Simulation summary

| Compound | Space group | System | Functional | Remark | Result | measured |
|---|---|---|---|---|---|---|
| Au5Ag | Cmmm | - | BEEF-vdW | - | density of states within about 0.2 eV of the Fermi level 0.294 states/eV per atom | - |
| Ba1 S4 Sr3 | Cmmm | - | DFT-r2SCAN | - | static dielectric constant 11.4 | - |
| Ag3 Bi1 S2 Te2 | C2 | - | DFT-PBEsol | - | volume 28.0 Å³/atom | - |
| Co1 Cu1 W2 | Pmm2 | - | DFT-r2SCAN | - | density 15.37 g/cm³; mean distance to the nearest neighbour 2.601 Å; lattice constant a 2.651 Å; lattice constant b 4.295 Å; lattice constant c 4.650 Å; mean distance from the Cu site to its 12 nearest neighbours 2.646 Å | - |
| N3 Ru5 W1 | P3m1 | - | DFT-PBEsol | - | formation energy 0.33 eV/atom | - |
| N2 Sr1 Ta1 | R-3m | using the CaTaN$_{2}$ cell parameters | HISS | without LO-TO splitting | highest zone-center phonon 700 cm-1 | - |
| Ir4 P4 S1 Te3 | R3 | +3% (0001) biaxial strain, out-of-plane dimension fixed | MGGAC | - | computed band gap 1.53 eV | - |
| Cd6 O8 Ti1 | Fm-3m | - | DFT-PBEsol | - | lowest optical phonon at the zone centre (negative if imaginary) 54.91 cm⁻¹ | - |
| CuAuCdGeS3Te | P1 | at 1 GPa | DFT-HSE06 | - | lowest optical phonon at the zone centre (negative if imaginary) 16.41 cm⁻¹ | - |
| C1 Si1 Sn2 | P3m1 | [0001] axis strained uniaxially by +1% | DFT (LDA) | - | volume 20.4 Å³/atom | - |
| 10H-zinc sulphide | P6$_{3}$mc | -1.6% (0001) biaxial strain | DFT-r2SCAN | without LO-TO splitting | highest zone-center phonon 350 cm-1 | unstrained ZnS (F-43m): highest zone-centre phonon 278 cm⁻¹ (at 16 K, by Raman scattering) |
| As2 Nb1 Si2 Ta1 | P4mm | - | WC | - | formation energy -0.62 eV/atom | - |
| Al4GaP3Se3 | Pmm2 | - | DFT-HSE06 | - | volume 22.5 Å³/atom | - |
| Al1 Cu2 In1 S2 Se2 | P1 | - | DFT-r2SCAN | - | electron effective mass 0.15 m_e | - |
| Hf4 Rh1 Zr1 | P4/mmm | - | PBEsol+SOC | doubtful: it includes the strain energy of another functional's geometry | formation energy -0.28 eV/atom | - |
| TlInCd2F4Cl2 | I4mm | at 1 GPa | DFT (LDA) | - | volume 19.1 Å³/atom | - |
| Au2 Co1 Ir1 Sr8 | I4/mmm | - | DFT-r2SCAN | doubtful: the cell isn't fully relaxed | volume 35.6 Å³/atom | - |
| C1 N3 Nb1 V3 | P3m1 | using the NbW$_{3}$CN$_{3}$ cell parameters | DFT-PBEsol | doubtful: the average over energy may be far from the value at the Fermi level itself, and can even change the other way | density of states within about 0.2 eV of the Fermi level 0.547 states/eV per atom | - |
| NbWCN | Amm2 | - | DFT-r2SCAN | - | electron-phonon coupling constant λ 0.098; electrons' mean free path at 300 K 32.64 nm | - |
| F6 Hf1 Mn1 | Fm-3m | - | DFT-r2SCAN | - | largest spin moment on one atom 4.450 μB | - |
| Al1 Ge2 La1 Pt1 | I4mm | - | SevenNet-l3i5 (machine-learned potential) | - | elastic constant C44 21.70 GPa; Poisson's ratio (Hill average) 0.387; longitudinal speed of sound in a polycrystal 3.935 km/s; transverse speed of sound in a polycrystal 1.687 km/s; elastic Debye temperature 207.3 K | - |
| Br1 Ca1 Cs1 I3 K1 | Imm2 | - | DFT-HSE06 | - | density 3.397 g/cm³; mean distance to the nearest neighbour 3.190 Å; lattice constant a 5.667 Å; lattice constant b 6.138 Å; lattice constant c 18.91 Å; mean distance from the K site to its 9 nearest neighbours 4.022 Å | - |
| Pb4 Se2 Sn1 Te3 | R3m | - | DFT-PBEsol | - | shear modulus (Hill average) 28.92 GPa; Young's modulus (Hill average) 72.34 GPa; Poisson's ratio (Hill average) 0.251; longitudinal speed of sound in a polycrystal 3.297 km/s; transverse speed of sound in a polycrystal 1.901 km/s | - |
| Cu2 Pb1 Se1 Te2 | Cmc2$_{1}$ | - | DFT-PBEsol | - | bulk modulus 52 GPa | - |